Crystal & Symmetry & Theory & Remark & Formation energy per atom [eV atom⁻¹] & observed \\
\hline
C10H8 & P21/c & HSE06+D3(BJ) & doubtful: it includes the strain energy of another functional's geometry & -0.02 & formation enthalpy = 78.53 kJ/mol, or 0.04522 eV/atom (298.15 K, combustion calorimetry) \\